Computed values

Crystal; Symmetry; System; observed; Functional; Remark; Result
Cl6PbSi; No. 5; +2.4% [100] uniaxial strain; -; PBE+D3(BJ); -; "longest Cl–X distance (X = first-shell neighbor) 2.250 Å; strain averaged over the two transverse directions -0.738 %"
β-germanium nitride; No. 176; (0001) biaxial strain, ε = +0.75%; -; DFT (PBEsol); -; "E(ε) − E(0) 1.783 meV atom⁻¹; mean in-plane stress σ∥ (positive = tensile) 3.014 GPa"
BiGeSbTe4; No. 160; (0001) biaxial strain, ε = +1%; -; DFT (PBEsol); -; "unit-cell edge length a 4.312 Å; c-axis length 39.19 Å; mass density 7.214 g/cm3; mean nearest-neighbour (NN) spacing 3.001 Å; d_min(Te–first shell) 2.892 Å; longest Te–X distance (X = first-shell neighbor) 3.376 Å"
BiSeI (bismuth selenoiodide); No. 62; +1.6% [010] uniaxial strain; -; PBE+D3(BJ); -; "E(ε) − E(0) 1.000 meV atom⁻¹; longitudinal stress in uniaxial tension (+) or compression (−) 0.630 GPa"
GeSc2Se2Te2; No. 44; -; -; DFT (PBEsol); -; ΔEf -1.04 eV per atom
PbFCl-type BrCaF; -; -; -; PET-MAD-S 1.6 (machine-learned potential); -; ΔEf -3.39 eV per atom
BaCuO4Pb; No. 107; (100) biaxial strain, ε = +2.25%; -; PBE+U; -; density of states N(E) averaged over approximately EF ± 0.2 eV 0.431 states/eV per atom
BiLi2NbO6; No. 148; (0001) biaxial strain, ε = -1%; -; DFT (PBE); -; theoretical Eg 1.29 eV
Na3LiBr4; P-43m; -; -; DFT (PBEsol); -; theoretical Eg 4.15 eV
BC3NiSc3; No. 8; -; -; DFT (r2SCAN); -; density of states N(E) averaged over approximately EF ± 0.2 eV 0.356 states/eV per atom
Li3Cd; Fm-3m; -; -; DFT (LDA); without LO-TO splitting; highest Γ-point phonon frequency 368 1/cm
ordered CdSe0.5S0.5; No. 115; -; -; SCAN; doubtful: the result may have an error that comes from the set-up or the analysis; lowest optical phonon frequency at Γ (imaginary shown as negative) 95.15 1/cm
CaIPZn; No. 160; -; -; AM05; -; ΔEf -0.92 eV per atom
Sc2InGaO6; R3; +1.5% biaxial strain in the (0001) plane; -; MACE-MPA-0 (machine-learned potential); -; average volume per atom 12.0 Å³/atom
ordered Al1.5Ga0.5O3; No. 146; -; Al1.5Ga0.5O3 (alloy, R-3c): band gap 7.88 eV (film, XPS energy-loss onset); DFT (LDA); -; theoretical Eg^dir 5.134 eV
Si5Ge3Sn2; R3m; +1.2% uniaxial strain along [0001]; -; PET-MAD-S 1.6 (machine-learned potential); -; average volume per atom 23.9 Å³/atom
SnF2 (stannous fluoride); No. 225; -; -; GW (G0W0 from PBE); -; theoretical Eg 4.87 eV
SeTeW; -; sheet, +1% in-plane biaxial strain; -; r²SCAN+D3(BJ); -; lowest optical phonon frequency at Γ (imaginary shown as negative) 141.0 1/cm
PtS2; P-3m1; -0.8% uniaxial strain along [1-100]; unstrained PtS2 (P-3m1): volume 18.26 Å³/atom (diffraction); DFT (LDA); -; average volume per atom 16.3 Å³/atom
Ga2O3 (gallium(III) oxide); No. 160; at the lattice parameters of Al2O3; unstrained Ga2O3 (C2/m): electronic permittivity 3.7 (square of refractive index), refractive index 1.84 (single crystal, at 980 nm, lower of two values); DFT (PBEsol); -; "lowest optical phonon frequency at Γ (imaginary shown as negative) 136.4 1/cm; average electronic part of the relative permittivity 3.962; mean long-wavelength refractive index 1.991; birefringence Δn (ne − no) -0.056"
HfN (hafnium nitride); No. 194; +1% biaxial strain parallel to (0001), zero out-of-plane strain; -; DFT (PBEsol); -; "mean nearest-neighbour (NN) spacing 2.271 Å; d_min(Hf–first shell) 2.271 Å; longest Hf–X distance (X = first-shell neighbor) 2.271 Å"
InLa2NiSb4; No. 115; -; -; DFT (PBE); -; average volume per atom 26.5 Å³/atom
AsGaInP; No. 160; (0001) biaxial strain, ε = +0.5%; -; DFT (PBE); -; lowest optical phonon frequency at Γ (imaginary shown as negative) 56.32 1/cm
Ti2Si3C5; P3m1; -; -; DFT (PBEsol); -; bulk modulus B0 197 GPa